Computed values

RhCu₇ intermetallic (space group No. 123) / DFT-LDA / ΔEf: 0.02 eV per atom
MgTe (space group F-43m), +2% uniaxial strain along [001] / DFT (PBEsol) / computed lowest direct band-gap energy E_dir: 2.299 eV; vs expt.: unstrained MgTe (F-43m): band gap = 3.5 eV (quoted in the Experimental column of Table 1)